Calculated properties

Task: estimate the MACE-MPA-0 (machine-learned potential) result for calcium hexaboride (Pm-3m) (in the YB6 lattice).
Answer: bulk modulus 158 GPa
Experimentally, unstrained CaB6 (Pm-3m) has a bulk modulus of 170 GPa (powder, synchrotron XRD in a diamond anvil cell at room temperature).

Task: estimate the DFT (PBEsol) result for HfSiGe2 (P3m1).
Answer: density 6.050 g/cm³, mean distance to the nearest neighbour 2.484 Å, lattice constant a 3.981 Å, lattice constant c 21.11 Å and mean distance from the Hf site to its 4 nearest neighbours 2.605 Å

Q: What does DFT (PBEsol) give for Al1 Ni1 Zr1 (P-62m) ((0001) biaxial strain, ε = -3%)?
A: The lattice constant a is 6.610 Å, the lattice constant c is 3.686 Å, the density is 6.319 g/cm³, the mean distance to the nearest neighbour is 2.561 Å, the shortest distance from Ni to its first shell of neighbours is 2.455 Å and the longest distance from Ni to its first shell of neighbours is 2.713 Å.
Experimentally, unstrained Al1 Ni1 Zr1 (P-62m) has a = 6.915 Å (X-ray diffraction).

Q: What does r2SCAN meta-GGA give for fluorite-type CoSi2 (Fm-3m) (-2.25% biaxial strain in the (111) plane)?
A: The volume is 12.3 Å³/atom.
Experimentally, unstrained CoSi2 (Fm-3m) has a volume of 12.87 Å³/atom (diffraction).

Task: estimate the MACE-MPA-0+D3(BJ) (machine-learned potential) result for Mo2SSe2Te (P3m1) (P3m1 order with 27% unlike pairs).
Answer: volume 20.6 Å³/atom

Q: What does DFT-LDA give for MoCrS4 (P-6m2) (+2.4% biaxial strain in the (0001) plane, other dimensions held)?
A: The lowest optical phonon at the zone centre (negative if imaginary) is 37.65 cm⁻¹.

Q: What does DFT (PBEsol) give for ScAlO3 (I4/mcm) (at 12 GPa)?
A: The change in volume is -5.070 %.

Q: What does DFT (PBE) give for SrLu2SnO6 (R32)?
A: The volume is 14.6 Å³/atom.